Calculations on SnAs3 [Pmm2] with BEEF-vdW yield a volume of 25.0 Å3/atom.

With r2SCAN, we obtain for rocksalt titanium nitride (-1.2% biaxial strain in the (111) plane) a volume of 9.3 Å3/atom. When unstrained TiN (Fm-3m) is measured, the volume is 9.49 Å³/atom (diffraction).

Calculations on Cu [R-3m] with vdW-DF-cx yield a volume of 11.4 Å3/atom. As measured, Cu (Fm-3m) has a volume of 11.60 Å³/atom (diffraction).

Calculations on Ga5N2As3 [Imm2] with HSE06 yield a volume of 17.6 Å3/atom.

With PBEsol, we obtain for MgSnCu4 [F-43m] a volume of 14.1 Å3/atom.

With HSE06, we obtain for CuAgSiSe3 [P21] a volume of 23.0 Å3/atom.

With r2SCAN, we obtain for CaSnWO6 [P312] a volume of 13.4 Å3/atom.

With SOGGA11, we obtain for ordered CuSn0.5Ge0.5P2 [I-4] a volume of 20.1 Å3/atom.

With rigid-ion Morse (force field), we obtain for Zn2Sn3O8 [C2/m] a volume of 12.3 Å3/atom.

With r2SCAN, we obtain for GaY4N5 [Imm2] a volume of 16.7 Å3/atom.

Calculations on RbVSe2 [I-4m2] with SevenNet-0 (machine-learned potential) yield a volume of 29.3 Å3/atom.

With r2SCAN, we obtain for MgSnO3 (magnesium metastannate) [Cmcm] a volume of 10.8 Å3/atom.

With LDA, we obtain for CaZnPN [P4/nmm] a volume of 14.8 Å3/atom.

Calculations on SrMgPt2Al [I-4m2] with SevenNet-0 (machine-learned potential) yield a volume of 21.0 Å3/atom.

With MS-PBEl, we obtain for ordered Sn0.375Si0.625 [R3m] a volume of 25.6 Å3/atom.

With LDA, we obtain for Mg2SiO4 (magnesium orthosilicate) [I-42d] a volume of 10.6 Å3/atom. When Mg2SiO4 (Pnma) is measured, the volume is 10.37 Å³/atom (298 K, diffraction).

Calculations on NiAu2Si [I-4m2] with PBEsol yield a volume of 14.4 Å3/atom.

With LDA, we obtain for LiCd2AlSe4 [I-4] (at 2 GPa) a volume of 23.6 Å3/atom.

Calculations on LiAl2BiO6 [R3] with r²SCAN+D3(BJ) yield a volume of 9.8 Å3/atom.

Calculations on K2HgBr2Cl2 [C2/m] with LDA yield a volume of 28.9 Å3/atom.

With PET-OMAD-S (machine-learned potential), we obtain for Zr3Au3Cu2 [P-62m] a volume of 17.4 Å3/atom.

Calculations on RbTlI2 [R3m] with PET-MAD-S 1.6 (machine-learned potential) yield a volume of 47.1 Å3/atom.

With vdW-DF-cx, we obtain for As2SSe2 [R-3m] (+1.5% biaxial strain in the (0001) plane) a volume of 22.3 Å3/atom.

With PBEsol, we obtain for ZnNi2In [P63/mmc] a volume of 13.9 Å3/atom.